DFT results

RPA@r2SCAN gives CuTiSi (space group No. 194) a formation energy of -0.44 eV/atom.
DD-RSH-CAM predicts that Cu3NbSe3Te (space group R3m) has a calculated band gap of 2.30 eV.
PBE0 predicts that Au2InAlSSe3 (space group P1) has an onset of strong absorption (10 per μm) of 4.088 eV, a reflectance at 589 nm of 19.39 %, a refractive index at 589 nm of 2.574, an extinction coefficient at 589 nm of 0.000, a refractive index at 193 nm of 2.596 and an extinction coefficient at 193 nm of 1.831.
r2SCAN+D3(BJ) gives beta-tetrathiafulvalene (C6H4S4) (at p = 0.5 GPa) a lowest optical phonon at the zone centre (negative if imaginary) of 26.04 cm⁻¹.
hybrid DFT (HSE06) gives ordered TaVSi2As1.5P0.5 (space group No. 107) a density of states within about 0.4 eV of the Fermi level of 0.168 states/eV per atom.
DFT (PBEsol) predicts that NbCr2TiO8 (space group No. 21) (at p = 3 GPa) has a net magnetic moment of 0.42 μB/atom.
optPBE-vdW gives Na2HgGeS4 (space group I-42m) a hole mass (harmonic mean over directions) of 1.608 m_e.
hybrid DFT (HSE06) gives VWNb2O8 (space group No. 65) (remark: not the ground state) a calculated band gap of 0.00 eV.
DFT (PBEsol) predicts that Pd8W (space group No. 139) has a bulk modulus of 223 GPa.
DD-PBE0 predicts that GaHgCl4 (space group No. 2) ([100] axis strained uniaxially by -2.4%) has a calculated smallest direct gap of 5.199 eV.
DFT-LDA gives Ga2NiIr2CrTi2 (space group No. 115) a formation energy of -0.61 eV/atom.
hybrid DFT (HSE06) predicts that Sn2CaTe3 (space group No. 164) (+1% equibiaxial strain in (0001)) has a mean electron effective mass of 0.18 m_e.
hybrid DFT (HSE06) predicts that InPt2 (space group No. 194) has a volume of 16.8 Å³/atom.
DFT-LDA predicts that Pd6VNb (space group No. 187) (remark: doubtful: it includes the strain energy of another functional's geometry) has a formation energy of -0.35 eV/atom.
DFT (r2SCAN) gives L12 Pd3Ti (space group No. 221) (-1.2% equibiaxial strain in (111)) a lattice constant a of 3.872 Å, a density of 10.50 g/cm³, a mean distance to the nearest neighbour of 2.720 Å, a shortest distance from Pd to its first shell of neighbours of 2.720 Å, a longest distance from Pd to its first shell of neighbours of 2.757 Å and a strain normal to the (111) plane of 0.812 %. Measurements on unstrained Pd3Ti (Pm-3m) find a = 3.82 Å (diffraction).
DFT (r2SCAN) gives Ag2Cu7Sn3 (space group P3m1) a density of states within about 0.4 eV of the Fermi level of 0.214 states/eV per atom.
DFT (r2SCAN) gives Ga3Al2As5 (space group I-4m2) (+1% biaxial strain in the (001) plane) a lattice constant a of 4.054 Å, a lattice constant c of 28.04 Å, a density of 4.595 g/cm³, a mean distance to the nearest neighbour of 2.463 Å, a shortest distance from Ga to its first shell of neighbours of 2.464 Å and a longest distance from Ga to its first shell of neighbours of 2.468 Å.
DFT (PBEsol) predicts that Al3RhNi2 (space group No. 156) has a volume of 13.0 Å³/atom.
hybrid DFT (HSE06) gives TaAl2C2 (space group No. 71) (at p = 1.5 GPa) a calculated band gap of 0.00 eV.
PBEsol+SOC predicts that Co4FeSi2 (space group No. 166) has a density of states within about 0.2 eV of the Fermi level of 0.543 states/eV per atom, a largest spin moment on one atom of 2.595 μB and a largest orbital moment on one atom, in size of 0.044 μB.
optB88-vdW+SOC gives ordered Ti0.25Zr0.75SSe (space group No. 156) (using the TiW3S4Se4 cell parameters) a calculated band gap of 0.00 eV.
rVV10 gives r-BN (space group R3m) (+1.5% shear strain between [1-100] and [11-20]) a mean electron effective mass of 0.51 m_e.
BEEF-vdW predicts that K4RbCsBr6 (space group No. 12) (remark: doubtful: it includes the strain energy of another functional's geometry) has a formation energy of -1.96 eV/atom.
PET-MAD-S 1.6 (machine-learned potential) predicts that NbRb2Cl6 (space group No. 225) has a bulk modulus of 14 GPa.